Computed values

| Compound | Symmetry | System | Theory | Mean atomic volume [Å³ per atom] | measured |
|---|---|---|---|---|---|
| Ge5As3 | Pm-3m | - | PBE | 20.1 | - |
| MnCrB8 | C2/m | +1.5% biaxial strain in the (001) plane | PBEsol | 7.4 | - |
| Fe2ScLaO6 | R32 | - | PBEsol | 10.6 | - |
| OsTiP | P-62m | -1% biaxial strain in the (10-10) plane | r²SCAN | 13.7 | - |
| AgNa2I3 | P-3m1 | - | PBEsol | 30.6 | - |
| Al2Ga2P3As | Pm | -1.6% uniaxial strain along [100] | PBE | 21.6 | - |
| PbCd5SeTe5 | P3m1 | - | PBE | 36.9 | - |
| Na3Sb (sodium antimonide) | Pmm2 | +2.4% uniaxial strain along [010] | SevenNet-l3i5 (machine-learned potential) | 28.8 | unstrained Na3Sb (P63/mmc): volume = 29.48 Å³/atom (diffraction) |
| alpha-silver(II) fluoride | Pbca | +2% biaxial strain in the (001) plane | rev-vdW-DF2 | 14.3 | unstrained AgF2 (Pbca): volume = 13.59 Å³/atom (diffraction) |
| ordered Sr0.5Ca1.5HgSn | P-4m2 | -1.5% uniaxial strain along [001] | PET-MAD-S 1.6 (machine-learned potential) | 28.7 | - |
| CrTiCSi | R3m | - | PET-OMat-S (machine-learned potential) | 11.9 | - |
| calcite-type GaBO3 | R-3c | - | LDA | 8.5 | volume = 8.53 Å³/atom (100 K, diffraction) |
| Ga2Ca5As6 | Pbam | at 0.5 GPa | PBEsol | 23.2 | Ga2Ca5As6 (Pbam) at ambient pressure: volume = 23.90 Å³/atom (diffraction) |
| hexagonal-diamond Ge | P63/mmc | -2.4% biaxial strain in the (10-10) plane | MACE-MPA-0+D3(BJ) (machine-learned potential) | 22.3 | unstrained Ge (Fd-3m): volume = 22.63 Å³/atom (298 K, diffraction) |
| GaIn2S3 | P-3m1 | - | PBEsol | 20.5 | - |
| Cu4InBi | P-6m2 | at 4 GPa | PET-OMat-S (machine-learned potential) | 16.3 | - |
| RbAu | Pm-3m | - | PBE+SOC | 36.8 | volume = 34.41 Å³/atom (293 K, diffraction) |
| Ge2N2O | Cmc21 | +2.4% biaxial strain in the (100) plane | MACE-MPA-0 (machine-learned potential) | 14.7 | unstrained Ge2N2O (Cmc21): volume = 13.68 Å³/atom (diffraction) |
| ordered Ga0.8Al0.2As0.6Sb0.4 | Cm | - | PBE | 26.1 | - |
| sinoite (disilicon dinitride oxide) | - | - | MACE-MPA-0 (machine-learned potential) | 12.2 | volume = 11.81 Å³/atom (diffraction) |
| NiFe3P4 | Pm | - | LDA | 10.9 | - |
| SnBi4 | I4/mmm | - | PBE+D3 | 31.1 | - |
| Ga3Pd2La | P6/mmm | -1.2% biaxial strain in the (10-10) plane | PBE | 18.7 | unstrained Ga3Pd2La (P6/mmm): volume = 18.29 Å³/atom (diffraction) |
| ordered Mg0.25Cd0.25Zn0.5O | R3m | -0.75% biaxial strain in the (0001) plane | SevenNet-0 (machine-learned potential) | 13.3 | - |
| InB2N2P | Cm | - | PBEsol | 15.0 | - |
| S (sulfur) | P3_221 | at 4.5 GPa | PET-OMat-S+D3(BJ) (machine-learned potential) | 19.0 | S (Fddd) at ambient pressure: volume = 25.76 Å³/atom (298 K, diffraction) |
| ordered Zn2Ge0.5Si0.5O4 | I-4 | - | r²SCAN | 11.7 | - |
| Pb2TeS | R-3m | - | PBE | 30.9 | - |
| PbBr4 (lead tetrabromide) | P-43m | - | r2SCAN+D3(BJ) | 36.1 | - |
| ordered AuIn0.5Ga0.5O2 | C2/m | -2% uniaxial strain along [001] | r²SCAN | 13.2 | - |
| beta-silicon nitride | - | at 3 GPa | r²SCAN | 10.3 | Si3N4 (P63/m) at ambient pressure: volume = 10.40 Å³/atom (295 K, diffraction) |
| beta′-AgMg | - | - | revPBE | 19.1 | volume = 18.16 Å³/atom (diffraction) |